DFT results

Compound & Symmetry & Case & Method & Result & experiment \\
\hline
Bi2TeO6 & Cmce & - & PBEsol+D3 & calculated Eg^dir 1.162 eV & - \\
Na2TlNbO4 & I-42m & +2% biaxial strain in the (110) plane & mBJ & calculated Eg^dir 4.978 eV & - \\
Ba2MgB2O6 & R-3m & - & PBEsol+SOC & calculated Eg^dir 4.735 eV & - \\
CsCl-type CsBr & - & -1.6% (110) biaxial strain & evGW0@r2SCAN & calculated Eg^dir 7.330 eV & unstrained CsBr (Pm-3m): band gap 7.3 eV \\
Al5BN5P & Cm & same cell size and shape as Ga5BN5P & DFT (LDA) & calculated Eg^dir 0.573 eV & - \\
C6H15N3O7 & P21 & at 1.5 GPa & HSE06+D3(BJ) & calculated Eg^dir 5.840 eV & - \\
Mg6S2SeTe3 & P3m1 & - & evGW0@r2SCAN & calculated Eg^dir 3.286 eV & - \\
monoclinic WO3 & P2_1/c & +1% (010) biaxial strain & DD-RSH-CAM+SOC & calculated Eg^dir 3.254 eV & unstrained WO3 (P21/c): smallest direct gap 3.5 eV (direct optical gap, photoelectrochemical) \\
F & I4/m & pressurized to 8 GPa & DSH & calculated Eg^dir 11.60 eV & - \\
AgAlTe2 & I-42d & +3% biaxial strain in the (100) plane & HSEsol & calculated Eg^dir 1.860 eV & unstrained AgAlTe2 (I-42d): band gap 2.35 eV \\
wurtz-kesterite Cu2ZnSiS4 & - & -1.5% (001) biaxial strain & GW (G0W0@r2SCAN) & calculated Eg^dir 2.741 eV & unstrained Cu2ZnSiS4 (wurtz-stannite, Pmn21): smallest direct gap 3.32 eV (300 K) \\
C16H11N3 & P-1 & pressurized to 3 GPa & rVV10 & calculated Eg^dir 1.504 eV & - \\
SrMg3PbN4 & Cm & - & DFT-HSE06 & calculated Eg^dir 1.360 eV & - \\
Na2H4ScO4Cl & P4/nmm & same cell size and shape as Na2H4AlO4Cl & DFT-HSE06 & calculated Eg^dir 6.534 eV & - \\
InAlB2N4 & I-42m & - & B1WC & calculated Eg^dir 4.132 eV & - \\
MgPbZn2Te4 & Amm2 & - & ωB97X & calculated Eg^dir 5.601 eV & - \\
BaK2GeSSe3 & P1 & same cell size and shape as BaAg2GeSSe3 & r2SCANh & calculated Eg^dir 2.489 eV & - \\
BiInO3 & Pcca & - & DD-r2SCANH & calculated Eg^dir 3.093 eV & - \\
AgGaCl3Br & P1 & - & DFT-HSE06 & calculated Eg^dir 4.620 eV & - \\
Cd4PbS3Te2 & Cm & - & SCAN+rVV10 & calculated Eg^dir 1.642 eV & - \\
alpha-PbO2-type SnO2 & - & -3% (100) biaxial strain & DFT-HSE06 & calculated Eg^dir 3.266 eV; hole effective mass (harmonic mean over directions) 1.504 m_0; median energy of optical transitions 11.21 eV & SnO2 (Pbcn): band gap 3.74 eV (film, optical transmission) \\
RbRhS2 & R-3m & - & WC & calculated Eg^dir 1.184 eV & - \\
GeCl3 & R-3 & - & r2SCAN+D3(BJ) & calculated Eg^dir 3.986 eV & - \\
Sn4SO7 & R3 & under +1.5% shear between [0001] and [1-100] & r2SCANh & calculated Eg^dir 1.677 eV & - \\
tetragonal CaTiO3 perovskite & - & - & DFT-PBEsol & calculated Eg^dir 2.374 eV & CaTiO3 (orthorhombic perovskite, Pnma): smallest direct gap 3.5 eV (Gamma-Gamma, approximate) \\
C13H17Cl2N5O2Pt & P-1 & - & rVV10 & calculated Eg^dir 1.462 eV & - \\
IrN2 & P21/c & +1% uniaxial strain along [010] & HSE12s & calculated Eg^dir 1.775 eV & - \\
SiCl4 & I-43m & pressurized to 1.5 GPa & r2SCAN+rVV10 & calculated Eg^dir 6.384 eV & - \\
Ag3YGa2Se6 & I-4 & - & DFT-PBEsol & calculated Eg^dir 0.848 eV & - \\
SiBi4Te7 & P-3m1 & +1.5% (0001) biaxial strain & LC-ωPBE & calculated Eg^dir 4.662 eV & - \\
beta-quartz GeO2 & - & - & GW (G0W0@r2SCAN) & calculated Eg^dir 6.648 eV & GeO2 (rutile, P42/mnm): optical gap 5.35 eV (direct-allowed transition) \\
Sb2S7 & P-1 & -1% (001) biaxial strain & PBE0 & calculated Eg^dir 2.701 eV & - \\